DFT-PBEsol run on As2V3 in P4/m finished: volume = 14 Å³ per atom [experiment: volume 14.78 Å³/atom (diffraction)]
DFT-r2SCAN run on BInIr3 in R-3m finished: volume = 15 Å³ per atom
DFT-r2SCAN run on AgCaNSr in Cmcm finished: volume = 22 Å³ per atom
DFT-PBEsol run on famatinite (Cu3S4Sb), uniaxial strain ε = +0.5% along [001] finished: volume = 19 Å³ per atom [experiment: unstrained Cu3S4Sb (I-42m): volume 19.55 Å³/atom (diffraction)]
DFT (LDA) run on strontium peroxide in I4/mmm, uniaxial strain ε = +2% along [100] finished: volume = 13 Å³ per atom [experiment: unstrained SrO2 (I4/mmm): volume 13.76 Å³/atom (diffraction)]
DFT-r2SCAN run on Hg2PbSeTe2 in Cm finished: volume = 36 Å³ per atom
PET-OMAD-S (machine-learned potential) run on ScHf2NbC4 in P2/m finished: volume = 12 Å³ per atom
SevenNet-l3i5 (machine-learned potential) run on LaLuCu2O6 in R32 finished: volume = 11 Å³ per atom
DFT-PBEsol run on Ge2Hf3 in P4/mbm, external pressure of 2.5 GPa finished: volume = 18 Å³ per atom
PET-OMAD-S (machine-learned potential) run on Au3Lu2Y in P4/mmm finished: volume = 22 Å³ per atom
MACE-MPA-0+D3(BJ) (machine-learned potential) run on C18H10Cl2O2S2 in P-1, external pressure of 1 GPa finished: volume = 11 Å³ per atom [experiment: C18H10Cl2O2S2 (P-1) at ambient pressure: volume 11.20 Å³/atom (130 K, diffraction)]
DFT-r2SCAN run on CSi5 in P2/c finished: volume = 16 Å³ per atom
LAK run on AgAlPtRu in F-43m (remark: doubtful: the run may have ended in a false, metastable or unconverged electronic or spin state) finished: volume = 16 Å³ per atom
DFT-PBEsol run on trinickel tetraselenide in Fd-3m, (001) plane strained biaxially by +1.5% finished: volume = 17 Å³ per atom [experiment: unstrained Ni3Se4 (C2/m): volume 16.79 Å³/atom (diffraction)]
DFT-r2SCAN run on Cu2HfPdSc2Zn3 in Amm2, (001) plane strained biaxially by -1.5% finished: volume = 16 Å³ per atom
PET-OMat-S (machine-learned potential) run on CoMoSe4 in P2/c finished: volume = 19 Å³ per atom
MACE-MPA-0 (machine-learned potential) run on θ-alumina, uniaxial strain ε = +3.6% along [100] finished: volume = 10 Å³ per atom [experiment: unstrained Al2O3 (C2/m): volume 9.37 Å³/atom (diffraction)]
DFT-r2SCAN run on O4PbSr3 in Pm-3m finished: volume = 17 Å³ per atom
DFT-PBEsol run on Al4C4FeMnMo6 in Cm finished: volume = 12 Å³ per atom
DFT-PBEsol run on BeHg4Se5 in I-4, (100) plane strained biaxially by +0.8% finished: volume = 26 Å³ per atom
DFT-r2SCAN run on BGeLiS4 in I-4, I-4-ordered, unlike-pair fraction 100% finished: volume = 19 Å³ per atom
DFT-PBEsol run on KO6PbTi2 in C2/c finished: volume = 16 Å³ per atom
PET-MAD-S 1.6+D3(BJ) (machine-learned potential) run on sulfur in Cmcm, external pressure of 4.5 GPa finished: volume = 20 Å³ per atom [experiment: S (Fddd) at ambient pressure: volume 25.52 Å³/atom (diffraction)]
DFT-PBEsol run on NiPtTa in C2/m, external pressure of 4.5 GPa finished: volume = 14 Å³ per atom
rev-vdW-DF2 run on MnPdO4 in C2/m finished: volume = 11 Å³ per atom
PET-MAD-S 1.6 (machine-learned potential) run on AuMgPd2 in P42/mmc, uniaxial strain ε = +0.5% along [110] finished: volume = 16 Å³ per atom
DFT-r2SCAN run on In3N7Sc4 in I4mm finished: volume = 12 Å³ per atom
DFT-r2SCAN run on Co7Pt in Fm-3m, (001) plane strained biaxially by +2% finished: volume = 12 Å³ per atom
DFT-r2SCAN run on AlAsGa6Sb6 in R3m, external pressure of 2 GPa finished: volume = 27 Å³ per atom
DFT-PBEsol run on AsPZn in I212121 finished: volume = 19 Å³ per atom
GFN1-xTB (tight binding) run on N2Si in Pa-3, (001) plane strained biaxially by -2.4% finished: volume = 7 Å³ per atom
DFT-r2SCAN run on AgMgSe4Zn2 in Fmm2 finished: volume = 24 Å³ per atom